{"formula": "Zn4S3O", "sg": "P3m1", "case": "-2% biaxial strain in the (0001) plane", "xc": "PBE+D3(BJ)", "computed VBM–CBM gap [eV]": 0.73}
{"formula": "triclinic WTa3C4", "sg": "P-1", "case": "ordered, space group C2/m, 42% unlike pairs", "xc": "DFT-r2SCAN", "cell volume per atom [Å³/atom]": 11.0}
{"formula": "tetragonal ordered Sb0.5As2.5Ga2", "sg": "I-4", "xc": "revTPSS", "E_f [eV per atom]": -0.09}
{"formula": "HgCd2Zn2S5", "sg": "R3m", "case": "+3% biaxial strain in the (0001) plane", "xc": "DFT-PBE", "computed minimum vertical band gap [eV]": 0.637}
{"formula": "natrite (Na2CO3)", "case": "+2% uniaxial deformation along [001]", "xc": "PBE+D3", "harmonic mean of the directional hole effective masses [m_e]": 2.901, "total energy per atom referenced to zero strain [meV per atom]": 0.717, "uniaxial stress (+ tensile, − compressive) [GPa]": 1.005}
{"formula": "tetragonal VCa2SeO6", "sg": "I4/m", "xc": "PBE+U", "cell parameter a [angstrom]": 5.520, "lattice constant c [angstrom]": 7.808}
{"formula": "tetragonal Co9NbTaTi", "sg": "P4mm", "case": "+1.6% biaxial strain in (100), no Poisson relaxation", "xc": "DFT-PBE", "computed VBM–CBM gap [eV]": 0.00}
{"formula": "MgZn3O4", "sg": "Pmm2", "case": "-1.5% biaxial strain in the (001) plane", "xc": "SCAN", "total energy per atom referenced to zero strain [meV per atom]": 1.640, "⟨σ∥⟩ (tension positive) [GPa]": -1.419}
{"formula": "trigonal ordered HgS0.25Se0.25Te0.5", "sg": "P3m1", "xc": "PET-OMat-S (machine-learned potential)", "E_f [eV per atom]": -0.13}
{"formula": "γ-MoC", "sg": "P-6m2", "experiment": "formation enthalpy -8.4 kJ/mol (simple hexagonal, 298 K)", "xc": "BLYP", "E_f [eV per atom]": -0.22}
{"formula": "MoReS3Se", "sg": "P3m1", "xc": "rSCAN", "remark": "doubtful: it includes the strain energy of another functional's geometry", "E_f [eV per atom]": -0.59}
{"formula": "hcp Ti", "case": "at 2 gigapascals", "xc": "MEAM (force field)", "enthalpy relative to the P6/mmm phase [meV per atom]": -145.3}
{"formula": "tetragonal PtFeSr2O6", "sg": "P4/mmm", "xc": "DFT-PBE", "E_f [eV per atom]": -1.65}
{"formula": "beta-quartz GeO2", "sg": "P6222", "experiment": "GeO2 (P42/mnm): volume 9.20 Å³/atom (diffraction)", "xc": "AM05", "cell volume per atom [Å³/atom]": 16.6}
{"formula": "hexagonal NbHfN2", "sg": "P-6m2", "xc": "DFT-r2SCAN", "N(E) within ~0.2 eV of EF [states/eV per atom]": 0.334}
{"formula": "In8Te2Se5S", "case": "sheet, -1.5% uniaxial strain in its plane, at right angles to a shortest lattice vector", "xc": "DFT-PBEsol", "CBM depth below vacuum [eV]": 4.25}
{"formula": "monoclinic Zn2MgO3", "sg": "Cm", "xc": "SevenNet-l3i5 (machine-learned potential)", "total-energy difference E − E(ordered Imm2) [meV per atom]": -0.227}
{"formula": "PtSi", "sg": "P63/mmc", "xc": "SCAN", "N(E) within ~0.2 eV of EF [states/eV per atom]": 0.318, "mean magnitude of the group velocity on the Fermi surface [10⁵ m/s]": 9.752}
{"formula": "monoclinic VTaZrSi6", "sg": "P2", "case": "uniaxial [010] strain of +1.5%, laterally clamped", "xc": "PET-MAD-S 1.6 (machine-learned potential)", "total energy per atom referenced to zero strain [meV per atom]": 3.626, "uniaxial stress (+ tensile, − compressive) [GPa]": 5.290}
{"formula": "Pb2ZrTiO6", "sg": "Amm2", "case": "at 15 GPa", "xc": "DFT-PBEsol", "cell volume per atom [Å³/atom]": 12.2}
{"formula": "trigonal ordered ZrS0.5Se1.5", "sg": "P-3m1", "case": "ordered, space group P-3m1, 25% unlike pairs", "xc": "rev-vdW-DF2", "E_f [eV per atom]": -1.46}
{"formula": "trigonal In4SbAlN6", "sg": "P3m1", "xc": "PW91", "N(E) within ~0.4 eV of EF [states/eV per atom]": 0.149}
{"formula": "layered NiLiO2", "case": "(0001) biaxial strain, ε = +1.6%", "xc": "WC", "total magnetic moment per atom [μ_B/atom]": 0.25}
{"formula": "Na2TaNbO6", "sg": "R3", "case": "+1.5% biaxial strain in the (0001) plane", "xc": "SevenNet-0+D3(BJ) (machine-learned potential)", "total energy per atom referenced to zero strain [meV per atom]": 3.823, "⟨σ∥⟩ (tension positive) [GPa]": 3.351}